Calculated properties

Crystal  Theory  Mean atomic volume [Å³/atom]  expt.
pyrochlore Hg2Ru2O7  DFT (r2SCAN)  12  volume 12.06 Å³/atom (293 K, diffraction)